Compound & Space group & Case & Functional & Result & observed \\
\hline
Mn3 N2 & R$\bar{3}$c, no. 167 & - & r2SCAN & volume 10.7 Å³/atom & - \\
Ni1 S4 V2 & C2/m, no. 12 & - & r2SCAN & formation energy -1.02 eV/atom & - \\
As1 Si1 Ti1 & I4/mmm, no. 139 & - & r2SCAN & density 5.28 g/cm³; energy above competing phases 124 meV/atom; cohesive energy 4.66 eV/atom; states at Fermi level 0.28 per eV per atom & - \\
In2 Sb4 Sn1 Zn1 & I$\bar{4}$2m, no. 121 & - & r²SCAN+rVV10 & shear modulus 24 GPa; Young's modulus 63 GPa & - \\
O6 Sr2 Ta1 Y1 & I4/m, no. 87 & - & HSE06 & computed least direct gap 5.52 eV; density 6.38 g/cm³; energy above competing phases 16 meV/atom & O6 Sr2 Ta1 Y1 (P21/c): optical gap 4.7 eV (at room temperature, from the onset of optical absorption) \\
Ba2GeAs2 & P21/c & - & r²SCAN+rVV10 & formation energy -1.11 eV/atom & - \\
Gd6 O12 W1 & R$\bar{3}$, no. 148 & - & r2SCAN & formation energy -3.52 eV/atom & Gd6 O12 W1 (phase not stated): formation enthalpy -6410.3 kJ/mol (298 K) \\
Bi2 O6 W1 & Fmm2, no. 42 & - & r2SCAN & volume 14.0 Å³/atom & Bi2 O6 W1 (Pca21): volume 13.53 Å³/atom (296 K, diffraction) \\
Ti3ZnGa2Al4 & Cmmm & - & r2SCAN & formation energy -0.45 eV/atom & - \\
Ag1 Au1 Ba1 Te2 & Pnma, no. 62 & - & r²SCAN+rVV10 & formation energy -0.87 eV/atom & - \\
Mo1 Os2 Zn1 & Fm$\bar{3}$m, no. 225 & spin polarisation off & PBE & volume 14.6 Å³/atom & - \\
Fe4 Hg1 Sb12 & Im$\bar{3}$, no. 204 & - & r2SCAN & largest atomic moment 1.82 μB; magnetisation 0.00 T; size of the spin polarisation at Fermi level 0.0 %; lead of parallel spins over the best other order -52 meV per magnetic atom & - \\